Benchmark for B2 CsCl

Static dielectric constant. Calculations give 12.7 with BLYP, 7.17 with r2SCAN+D4, 8.35 with DFT (PBEsol), 16.2 with revPBE, 6.68 with r2SCAN and r2SCAN+rVV10, 6.98 with r2SCAN+D3, 8.251 with PBE+D3(BJ), 8.96 with PBE0, 7.43 with DFT (r2SCAN), 7.88 with HSEsol, 10.13 with DFT (PBE), 9.09 with hybrid DFT (HSE06), 17.7 with RPBE and 7.293 with DFT (LDA). Measurements give 7.2.

Lattice constant a. Calculations give 4.075 Å with vdW-DF3-opt2, 4.175 Å with hybrid DFT (HSE06), 4.118 Å with SCAN, 4.089 Å with optB86b-vdW, 4.385 Å with RPBE, 4.206 Å with DFT (PBE), 4.14 Å with DFT (r2SCAN), 3.97 Å with DFT (LDA), 4.346 Å with revPBE, 4.073 Å with HSEsol, 4.169 Å with PBE0, 4.068 Å with DFT (PBEsol), 4.149 Å with revTPSS and 4.276 Å with BEEF-vdW. Experiment gives 4.12 Å (cubic CsCl type, quoted experimental value).

C11. Calculations give 39.41 GPa with r2SCAN+D3(BJ), 34.4 GPa with hybrid DFT (HSE06), 39.1 GPa with optB88-vdW, 39 GPa with HSE06+D3, 36.1 GPa with MS2, 37.21 GPa with DFT (r2SCAN), 34.6 GPa with PBE0, 31.6 GPa with B3LYP, 36 GPa with vdW-DF2, 34.98 GPa with PBE+D3(BJ), 37.4 GPa with r2SCANh, 44.48 GPa with DFT (LDA), 37.63 GPa with DFT (PBEsol) and 31.3 GPa with revPBE+D3. In the lab it is 36.44 GPa (single crystal, 298 K).

Bulk modulus. Calculations give 21 GPa with r2SCAN+rVV10, 22 GPa with SCAN, 20.2 GPa with optB88-vdW, 20.2 GPa with RPA, on the r2SCAN+rVV10 structure, 16.6 GPa with PBE+D3(BJ), 13.48 GPa with SevenNet-0 (machine-learned potential), 18.56 GPa with DFT (PBEsol), 14.6 GPa with PBEsol, Reuss's bound at 300 K, on the crystal relaxed again in that, 21.8 GPa with rVV10, 18.4 GPa with DFT (r2SCAN), 14.45 GPa with DFT (PBE), 15.6 GPa with hybrid DFT (HSE06), 24.87 GPa with DFT (LDA) and 15.7 GPa with PBE0. Experiment gives 18.3 GPa (single crystal, 293 K, from single-crystal elastic constants), 17.12 GPa (CsCl structure, Murnaghan fit to 45 kbar, piston displacement compression) and 18.2 GPa (CsCl type).

Thermal expansion at 300 K. Calculations give 52 10⁻⁶/K with PBEsol, quasi-harmonic to first order, 49.39 10⁻⁶/K with DFT (PBEsol), 36.34 10⁻⁶/K with DFT (LDA) and 51.7 10⁻⁶/K with PET-OMAD-S (machine-learned potential). Experiment gives 50 10⁻⁶/K (298 K), 45 10⁻⁶/K (cubic) and 46.3 10⁻⁶/K (295 K).

TO phonon. Calculations give 74.2 cm⁻¹ with PET-OMat, harmonic, on a structure that the potential relaxed and DFT didn't, 80.2 cm⁻¹ with hybrid DFT (HSE06), 102 cm⁻¹ with HSE06+D3, 102 cm⁻¹ with optB86b-vdW, 92.8 cm⁻¹ with DFT (PBEsol), 95.2 cm⁻¹ with r2SCANh, 102 cm⁻¹ with optB88-vdW, 111 cm⁻¹ with DFT (LDA), 80.5 cm⁻¹ with revPBE+D3, 89 cm⁻¹ with MS2, 98.3 cm⁻¹ with SCAN, 96.1 cm⁻¹ with r2SCAN0, 81.2 cm⁻¹ with PBE0 and 94.6 cm⁻¹ with DFT (r2SCAN). In the lab it is 99 cm⁻¹ (infrared reflectivity oscillator fit), 101 cm⁻¹ (single crystal, 298 K), 100.9 cm⁻¹ and 2.95 THz, or 98.4 cm⁻¹ (infrared absorption).